DFT results

DFT (r2SCAN) run on Heusler MnCo2Ge finished: volume = 11.5 A^3/atom
B3LYP run on Tl2Hg3S4 (C2/c) (remark: it relaxed far from the starting structure) finished: formation energy from the elements = -0.27 eV/atom
r2SCANh run on CrAs (Pnma) finished: volume = 16.9 A^3/atom; vs measured: volume = 15.57 Å³/atom (diffraction)
vdW-DF2 run on InAgTe2 (I-42d) finished: volume = 38.6 A^3/atom; vs measured: volume = 33.02 Å³/atom (diffraction)
DFT (PBEsol) run on α-Al2O3 (remark: of the electrons alone, at long wavelengths) finished: index of refraction (n) = 1.81, birefringence = 0.0106; vs measured: refractive index = 1.77 (sapphire, visible), size of the birefringence = 0.008 (sapphire, single crystal, at 1053 nm)
r2SCAN+rVV10 run on TiOBr (Pmmn) (remark: in its own antiferromagnetic order) finished: total magnetic moment per atom = 0.00 μB per atom
r2SCAN+D4 run on double perovskite EuBa2SbO6 finished: a = 8.496 Å; vs measured: a = 8.489 Å
HISS run on wurtzite BeO, geometry: r2SCAN finished: calculated E_gap = 10.85 eV; vs measured: band gap = 10.6 eV
DFT (r2SCAN) run on fluorite-type SrCl2 (Fm-3m) finished: formation energy from the elements = -2.85 eV/atom; vs measured: formation enthalpy = -828.9 kJ/mol (cubic, 298 K)
r2SCAN+D3 run on Ti2Na2As2O (I4/mmm) (remark: in its own antiferromagnetic order) finished: total magnetic moment per atom = 0.00 μB per atom
PBE+D3 run on IrSi3 (P63mc) finished: a = 4.733 Å, c lattice constant = 6.269 Å; vs measured: a = 4.354, c = 6.628 Å (hexagonal)
hybrid DFT (HSE06) run on Ta2NiBa3O9 (P-3m1) (remark: in its own antiferromagnetic order) finished: total magnetic moment per atom = 0.00 μB per atom
r2SCAN+D4 run on FeBiBa2S5 (Pnma) finished: calculated E_g^dir = 1.36 eV; vs measured: band gap = 1.28 eV (orthorhombic Pnma, powder, UV-vis-NIR absorption)
RPA run on MnP-type PdGe (Pnma), on the r2SCAN structure finished: formation energy from the elements = -0.43 eV/atom
TASK run on SbSeI (Pnma), geometry from r2SCAN plus rVV10 nonlocal correlation finished: calculated E_g^dir = 2.17 eV
DFT (PBEsol) run on marcasite-type OsP2 finished: formation energy from the elements = -0.60 eV/atom; vs measured: formation enthalpy = -31.5 kcal/mol (298 K)
r2SCAN0 run on zincblende BSb finished: a = 5.216 Å
r2SCANh run on ZnBaP2O7 (P-1) finished: static dielectric constant ε_0 = 8.5
HSEsol run on Ga5Ba4LiSe12 (P-42_1c) finished: volume = 27.1 A^3/atom; vs measured: volume = 27.35 Å³/atom (93 K, diffraction)
r2SCAN+D4 run on AlV2C MAX phase finished: v_L = 8.71 km s⁻¹, transverse acoustic velocity = 5.32 km s⁻¹, Debye temperature (Θ_D) = 769 K; vs measured: longitudinal speed of sound = 7.989 km/s (polycrystal, ultrasonic speeds of sound), transverse speed of sound = 4913 m/s (211 MAX phase), Debye temperature = 658 K (211 MAX phase, calorimetric)
DFT (PBE) run on Nb finished: volume = 18.1 A^3/atom; vs measured: volume = 17.98 Å³/atom (diffraction)
RPBE run on wurtz-stannite CdCu2SiS4 finished: volume = 20.4 A^3/atom; vs measured: volume = 19.24 Å³/atom (diffraction)
r2SCANh run on MgSrF4 (P2_1) finished: calculated E_g^dir = 8.81 eV
PBE+D3 run on monoclinic Cu2GeS3 finished: B_0 = 82 GPa